Simulation summary

Q: What does DFT-LDA give for VCo₃Al₂ [P4/mmm]?
A: The net magnetization is 0.30 μ_B/atom.

Task: estimate the EV93 result for AgCr₂BiCl₈ [I422] (remark: not the ground state).
Answer: net magnetization 0.67 μ_B/atom

Q: What does r2SCAN meta-GGA give for Mn₃ZnC [Pm-3m]?
A: The net magnetization is 1.96 μ_B/atom.
As measured, it has a saturation moment per atom of 0.942 μB (cubic perovskite, ferromagnetic cubic phase, extrapolated from 231 K).

Q: What does HSE06 hybrid DFT give for CoNi3 [R-3m] (+0.8% biaxial strain in the (0001) plane)?
A: The net magnetization is 1.08 μ_B/atom.
Measurements on unstrained CoNi3 (alloy, Fm-3m) find a saturation moment per atom of 0.9625 μB (magnetic induction).

Task: estimate the r2SCAN+rVV10 result for Cr₂Pt₄NiPd [I4/mmm].
Answer: net magnetization 0.91 μ_B/atom

Task: estimate the DFT-LDA result for NiAl₇ [Fm-3m] (on the lattice of TiAl7).
Answer: net magnetization 0.00 μ_B/atom

Q: What does optB88-vdW give for Cu₂MnSiSe₄ [I-42m] (on the lattice of Cu2CdSiSe4)?
A: The net magnetization is 0.62 μ_B/atom.

Q: What does r2SCAN+rVV10 give for ReO3-type TiF₃?
A: The net magnetization is 0.25 μ_B/atom.

Q: What does HISS give for WHfVO₆ [P312] (remark: not the ground state)?
A: The net magnetization is 0.33 μ_B/atom.

Q: What does rev-vdW-DF2 give for CoAlF6 [R-3]?
A: The net magnetization is 0.50 μ_B/atom.

Q: What does LDA+SOC give for Fe₅Ni [P4/mmm] (-3% uniaxial strain along [001]) (remark: not the ground state)?
A: The net magnetization is 2.08 μ_B/atom.

Q: What does PBEsol+SOC give for Mn₃Pt [Pm-3m]?
A: The net magnetization is 0.43 μ_B/atom.